Y2InCu3O6 (C2/m), at 12 GPa by MGGAC => theoretical minimum direct band gap 2.427 eV
AuAgIn₂ (Pm, monoclinic) by HSE => formation energy per atom -0.13 eV/atom
orthorhombic NiGe (Pnma, orthorhombic), -3% uniaxial strain along [010] by GGA-PBEsol => cell volume per atom 13.1 A^3/atom [measured: unstrained NiGe (Pnma): volume = 13.40 Å³/atom (diffraction)]
Hf3VC4 (I4/mmm), on the lattice of Hf3TaC4 by HSE => theoretical band-gap energy 0.00 eV
Hg₂Zn₃S₂Se₃ (R3m, rhombohedral) by PET-OMat-S (machine-learned potential) => cell volume per atom 24.9 A^3/atom
HfNbC2 (P-6m2) by MACE-MPA-0 (machine-learned potential) => Voigt–Reuss–Hill shear modulus 79.59 GPa, VRH-averaged elastic modulus E 215.5 GPa, second-order elastic constant C11 364.2 GPa, second-order elastic constant C12 289.5 GPa, second-order elastic constant C13 118.2 GPa, second-order elastic constant C33 441.4 GPa
ilmenite NiTiO3 (R-3) by mBJ (remark: not the ground state) => largest local magnetic moment (spin contribution) 1.788 Bohr magnetons [measured: ordered moment = 2.2 μB (trigonal, for Ni, 4.2 K)]
MoPt2-type VPt2 (Immm) by SG4 => theoretical band-gap energy 0.00 eV
TiCrSn₂O₈ (Immm, orthorhombic) by HSE => theoretical band-gap energy 2.11 eV
Si₃C (P31m, trigonal) by r²SCAN => longitudinal sound speed in the polycrystalline material 10.15 km/s, polycrystalline shear wave velocity 6.202 km/s, Debye temperature ΘD from the average sound velocity 831.6 K
Y₂In₂S (R3̄m, rhombohedral), +2% biaxial strain in the (0001) plane, other dimensions held by GGA-PBEsol => electronic DOS in a window of about ±0.2 eV centered on the Fermi energy 0.632 states/eV per atom, E_strain 7.332 meV atom⁻¹, average in-plane stress (σxx + σyy)/2 (tensile > 0) 2.184 GPa
Cs₂AgBr (P4/mmm, tetragonal) by GGA-PBEsol => second-order elastic constant C13 7.51 GPa, second-order elastic constant C33 23.91 GPa, second-order elastic constant C44 8.56 GPa, ν (Hill average) 0.234, longitudinal sound speed in the polycrystalline material 2.212 km/s, polycrystalline shear wave velocity 1.303 km/s
TaTi₂S₅Se (P3m1, trigonal) by rVV10 => K0 48 GPa
Ti₂CSi MAX phase, +0.5% biaxial strain in the (0001) plane by r²SCAN => cell volume per atom 12.9 A^3/atom
rock-salt LaO, +3% biaxial strain in the (001) plane, other dimensions held by rVV10 => electronic DOS in a window of about ±0.2 eV centered on the Fermi energy 0.591 states/eV per atom, ⟨vF⟩ 6.145 10⁵ m/s, E_strain 26.56 meV atom⁻¹, average in-plane stress (σxx + σyy)/2 (tensile > 0) 7.625 GPa
Ga₄AsSb₃ (Pmm2, orthorhombic) by GGA-PBEsol => minimum optical phonon frequency ω_min at the Γ point (imaginary modes negative) 50.00 cm^-1
BiAlPAs (P4̄m2, tetragonal), on the lattice of TlAlPAs by PET-MAD-S 1.6 (machine-learned potential) => minimum optical phonon frequency ω_min at the Γ point (imaginary modes negative) -85.21 cm^-1
CoTe₅ (P2/m, monoclinic), at 2 GPa by GGA-PBEsol => lattice parameter a 3.829 angstrom, length of lattice vector b 5.834 angstrom, lattice constant c 7.281 angstrom, density 7.338 g/cm³, nearest-neighbor distance averaged over all atoms 2.737 angstrom, min. Te–1NN distance 2.512 angstrom
AgCu2SbTe4 (I-42m), at 6 GPa by GGA-PBEsol => theoretical band-gap energy 0.00 eV
MnFe₃ (Pm3̄n, cubic) by HSE => theoretical band-gap energy 0.00 eV
Al2NP (P3m1) by BEEF-vdW (remark: without LO-TO splitting) => highest Γ-point phonon frequency 715 cm^-1
WOCl4 (I4), +0.5% biaxial strain in the (001) plane by HSEsol => theoretical minimum direct band gap 2.960 eV
CsNaZnO₂ (C2/c, monoclinic) by GGA-PBEsol => K0 56 GPa
Y₂S₂Te (Immm, orthorhombic) by SevenNet-l3i5 (machine-learned potential) => cell volume per atom 30.7 A^3/atom
delafossite AgInO₂ by SOGGA (remark: without LO-TO splitting) => highest Γ-point phonon frequency 603 cm^-1 [measured: highest zone-centre phonon = 614 cm⁻¹ (3-layer polytype, powder, Raman)]
TaNb₃AsN₃ (Pmm2, orthorhombic) by LDA => electronic DOS in a window of about ±0.2 eV centered on the Fermi energy 0.455 states/eV per atom
KNaCa₂I₂Br₄ (Amm2, orthorhombic) by LDA => electron effective mass 0.32 m0
Ta₂Nb₂MoP₅ (P6̄m2, hexagonal) by r²SCAN => electronic DOS in a window of about ±0.2 eV centered on the Fermi energy 0.252 states/eV per atom
CdPbS₂ (P4/mmm, tetragonal) by HSE => theoretical band-gap energy 0.00 eV
wolframite-type ScNbO₄ (P2/c, monoclinic), +1% biaxial strain in the (001) plane by GGA-PBEsol => E_strain 2.051 meV atom⁻¹, average in-plane stress (σxx + σyy)/2 (tensile > 0) 2.811 GPa
TaAg₂Cu₃ (P4mm, tetragonal) by PET-MAD-S 1.6 (machine-learned potential) (remark: without LO-TO splitting) => highest Γ-point phonon frequency 216 cm^-1
AgCuAl₄ (R3̄m, rhombohedral) by GGA-PBEsol => K0 98 GPa